Ba4 Cu4 S1 Se4 Te1 (space group P1̄, no. 2) by r²SCAN -> lattice constant a 6.624 Å, lattice constant b 7.371 Å, lattice constant c 8.547 Å, density 5.867 g/cm³, mean distance to the nearest neighbour 2.655 Å
antipolar orthorhombic ZrO₂, +1.6% biaxial strain parallel to (001) by r²SCAN -> lattice constant a 5.183 Å, lattice constant b 10.26 Å, lattice constant c 5.215 Å, density 5.902 g/cm³, mean distance to the nearest neighbour 2.105 Å, shortest distance from O to its first shell of neighbours 2.072 Å; vs measured: ZrO2 (Pbca): a = 10.086, b = 5.261, c = 5.091 Å (powder, time-of-flight neutron diffraction, on the paper's own axes); unstrained ZrO2 (monoclinic, P21/c): density 5.7 g/cm³ (given as specific gravity)
Ir1 Ni1 Si1 (space group P4/nmm, no. 129), at 1.5 gigapascals by r²SCAN -> lattice constant a 3.503 Å, lattice constant c 5.972 Å, density 12.64 g/cm³, mean distance to the nearest neighbour 2.326 Å, shortest distance from Ni to its first shell of neighbours 2.317 Å, longest distance from Ni to its first shell of neighbours 2.743 Å
C15 NbCr₂ by r²SCAN -> lattice constant a 6.897 Å, density 7.972 g/cm³, mean distance to the nearest neighbour 2.579 Å, shortest distance from Nb to its first shell of neighbours 2.859 Å, longest distance from Nb to its first shell of neighbours 2.987 Å; vs measured: a = 6.99 Å, density 7.76 g/cm³
Pb4 Se2 Sn1 Te3 (space group Imm2, no. 44) by HSE -> lattice constant a 4.473 Å, lattice constant b 6.379 Å, lattice constant c 22.46 Å, density 7.713 g/cm³, mean distance to the nearest neighbour 3.111 Å, shortest distance from Sn to its first shell of neighbours 3.017 Å
O2 Sr1 Zn1 (space group R3̄m, no. 166), +2% biaxial strain parallel to (101̄0) by HSE -> lattice constant a 3.792 Å, lattice constant c 18.38 Å, density 3.953 g/cm³, mean distance to the nearest neighbour 1.960 Å, shortest distance from O to its first shell of neighbours 1.765 Å, longest distance from O to its first shell of neighbours 1.765 Å
Al1 Ga1 Se2 (space group I4/mcm, no. 140), +1% biaxial strain parallel to (001) by HSE -> lattice constant a 7.893 Å, lattice constant c 6.189 Å, density 4.387 g/cm³, mean distance to the nearest neighbour 2.576 Å, shortest distance from Al to its first shell of neighbours 2.403 Å, longest distance from Al to its first shell of neighbours 2.403 Å
Al1 In3 Sr4 (space group Pmm2, no. 25) by r²SCAN -> lattice constant a 4.450 Å, lattice constant b 4.890 Å, lattice constant c 12.78 Å, density 4.312 g/cm³, mean distance to the nearest neighbour 3.228 Å, shortest distance from Al to its first shell of neighbours 2.962 Å
Ag3 F7 Ni2 (space group I4/mmm, no. 139), at 16 gigapascals by r²SCAN -> lattice constant a 3.781 Å, lattice constant c 19.09 Å, density 6.987 g/cm³, mean distance to the nearest neighbour 2.010 Å
As1 I1 Te1 (space group P2₁/m, no. 11) by HSE06+D3 -> lattice constant a 7.019 Å, lattice constant b 4.031 Å, lattice constant c 7.050 Å, density 5.488 g/cm³, mean distance to the nearest neighbour 2.800 Å, β of the conventional cell 92.01 °
Au5 Cu3 (space group I4mm, no. 107), at 8 gigapascals by r²SCAN -> lattice constant a 3.959 Å, lattice constant c 14.98 Å, density 16.62 g/cm³, mean distance to the nearest neighbour 2.634 Å, shortest distance from Cu to its first shell of neighbours 2.554 Å, longest distance from Cu to its first shell of neighbours 2.800 Å
S1 Se1 Sn1 Zn1 (space group P6₃mc, no. 186), -0.5% biaxial strain parallel to (0001) by r²SCAN+rVV10 -> lattice constant a 3.906 Å, lattice constant c 15.74 Å, density 4.713 g/cm³, mean distance to the nearest neighbour 2.484 Å, shortest distance from Sn to its first shell of neighbours 2.613 Å, longest distance from Sn to its first shell of neighbours 2.785 Å